Simulation summary

- tetragonal HfPtBi(1 1 0) [I4mm], 9.7 Å film: r²SCAN (remark: doubtful: it includes the strain energy of another functional's geometry) surface energy 1.03 J/m2
- H2CdO2, P substituting for O in a sheet, 12.5% P: LDA (remark: doubtful) calculated widest gap near the Fermi level 1.059 eV
- trigonal Ga<sub>2</sub>AlN<sub>3</sub> [P3m1], neutral Al vacancy defect (Vac<sub>Al</sub>) (site 1 of 2), 36-atom cell: r²SCAN net spin moment of the cell 3 μB, largest spin moment on one atom 0.506 μB
- α-tin monoxide: LDA (remark: doubtful: it includes the strain energy of another functional's geometry) energy of formation -1.57 eV/atom; vs experiment: formation enthalpy = -68.4 kcal/mol (single crystal, 298 K)
- trigonal W<sub>2</sub>Ta<sub>2</sub>S<sub>3</sub>Te<sub>3</sub>Se<sub>2</sub> [P3m1], Bi incorporated on the Ta sublattice (Bi<sub>Ta</sub>) (6-fold site), 25% Bi: rVV10 density of states within about 0.4 eV of the Fermi level 0.475 states/eV per atom
- monoclinic WMoS<sub>4</sub> [Cm], ultrathin sheet, 1 layer: r²SCAN+rVV10 ionization energy 6.02 eV
- demicheleite-(I) (bismuth sulfoiodide) [Pnma]: LDA (remark: doubtful: it includes the strain energy of another functional's geometry) energy of formation -0.65 eV/atom; vs experiment: formation enthalpy = -116.3 kJ/mol (powder, 298 K, decomposition pressure measurements)
- monoclinic Sr<sub>3</sub>Ca<sub>2</sub>O<sub>5</sub> [C2/m]: GGA-PBE (remark: doubtful: it includes the strain energy of another functional's geometry) energy of formation -2.93 eV/atom
- monoclinic Si<sub>2</sub>Ge<sub>3</sub>C<sub>7</sub> [Cm]: LDA (remark: doubtful: it includes the strain energy of another functional's geometry) energy of mixing from Si5C7 and Ge5C7 in the Cm structure 25.88 meV/atom
- Hf2Al3 [Fdd2], neutral Al interstitial, 30-atom cell: GGA-PBEsol density of states within about 0.4 eV of the Fermi level 0.433 states/eV per atom
- cubic Cu<sub>3</sub>S<sub>4</sub> [Fd-3m]: GGA-PBEsol volume 16.0 Å³/atom
- orthorhombic SiGe [Pmma]: GGA-PBE lattice constant a 3.960 Å, lattice constant b 3.966 Å, lattice constant c 5.597 Å
- orthorhombic SnSeS(1 1 0) [Imma], 10.8 Å film: GGA-PBE mean distance to the nearest neighbour 2.596 Å, distance between the film's outermost nuclei 8.907 Å, shortest distance between two atoms 2.504 Å
- CoPt, (110) film, about 11 Å thick: GGA-PBE net moment 1.16 μB/atom
- monoclinic TiTaO<sub>4</sub> [P2<sub>1</sub>/c]: SevenNet-l3i5 (machine-learned potential) volume 11.6 Å³/atom
- rhombohedral Ga<sub>3</sub>P<sub>3</sub>H<sub>2</sub> [R3m]: HSE calculated smallest direct gap 2.287 eV
- orthorhombic CuAl<sub>7</sub>(1 1 0) [Pmmm], 4.6 Å film: GGA-PBEsol (remark: doubtful) density of states within about 0.2 eV of the Fermi level 0.451 states/eV per atom
- EuZn3 [Fm-3m], (110) surface, 7.0 Å film: GGA-PBEsol (remark: doubtful) density of states within about 0.2 eV of the Fermi level 1.092 states/eV per atom, spin polarisation near the Fermi level 37.34 %
- trigonal W<sub>2</sub>S<sub>3</sub>Se [P3m1], neutral Se antisite on the W site (Se<sub>W</sub>) (next to 6 S), 24-atom cell, from the pure elements: r²SCAN+D3(BJ) defect formation energy 6.29 eV
- tetragonal potassium bifluoride(1 0 0), 13.7 Å film: GGA-PBE electron affinity 0.79 eV
- tetragonal Li<sub>3</sub>AgCl<sub>3</sub>Br [I4mm]: HSE03 calculated smallest direct gap 4.553 eV
- tetragonal IrCuAl<sub>4</sub>(1 0 0) [I422], 9.1 Å film: GGA-PBE mean distance to the nearest neighbour 2.489 Å, distance between the film's outermost nuclei 7.939 Å, shortest distance between two atoms 2.448 Å
- monoclinic HfPtS<sub>2</sub>Te<sub>2</sub> [Pm], Cl incorporated on the S sublattice (Cl<sub>S</sub>) (next to 1 Hf and 2 Pt), 1 in 8: rev-vdW-DF2 substitution energy -0.45 eV
- antifluorite lithium telluride(1 1 1), 11.3 Å film: r²SCAN+D3(BJ) ionization energy 4.81 eV